Calculated properties

At the r²SCAN level, CaCoGe (Pnma) shows an average volume per atom of 18.4 Å³ per atom.
In experiments on ErLiO2 (I41/amd), the volume is 12.53 Å³/atom (diffraction). According to PBE, tetragonal ErLiO2 has an average volume per atom of 12.6 Å³ per atom.
At the r²SCAN level, H4K2Pt (P42/mnm) shows an average volume per atom of 18.1 Å³ per atom.
Experimentally, BP (F-43m) has a volume of 11.77 Å³/atom (diffraction). According to r2SCAN+rVV10, zinc blende BP (F-43m) has an average volume per atom of 11.6 Å³ per atom.
According to r²SCAN, IrNiP (P4/nmm) has an average volume per atom of 12.0 Å³ per atom.
At the r²SCAN level, ordered Rb0.5Li0.5N3 (I4/mcm) shows an average volume per atom of 16.8 Å³ per atom.
At the r2SCAN+rVV10 level, Cl4KRuTl (I4mm) shows an average volume per atom of 25.1 Å³ per atom.
According to r²SCAN, Li4O4Sn (C2/m) has an average volume per atom of 10.4 Å³ per atom.
According to r²SCAN, Co3Si (P63/mmc) has an average volume per atom of 10.6 Å³ per atom.
According to r²SCAN, B3ClO5Ra (P-421m) has an average volume per atom of 14.5 Å³ per atom.
According to PBE, Be10C7Ce2 (I4/mmm) has an average volume per atom of 8.4 Å³ per atom.
According to r²SCAN, CaEu2Te3 (P-3m1) has an average volume per atom of 34.4 Å³ per atom.
At the PBE level, Be4Cu2S3 (P-4m2) shows an average volume per atom of 14.0 Å³ per atom.
According to r²SCAN, As3LiSe5 (P-1) has an average volume per atom of 25.2 Å³ per atom.
At the r2SCAN+rVV10 level, KNbO5Ti (Pnma) shows an average volume per atom of 13.8 Å³ per atom.
At the PBE0 level, F4IK (P4/mbm) shows an average volume per atom of 20.1 Å³ per atom.